Calculated properties

Within a Pourbaix diagram (r2SCAN, with tabulated energies of ions and oxides), orthorhombic CoSe2 is found to have a largest share of its atoms other than O and H that dissolve or leave as gas at pH 0 from −0.2 to 0.2 V of 100 %, a volume of the solids with oxygen that it turns into where it is least stable at pH 0 from −0.2 to 0.2 V, over its own of 0.00 and a largest driving force to decompose in water at pH 0 from −0.2 to 0.2 V of 0.22 eV per atom.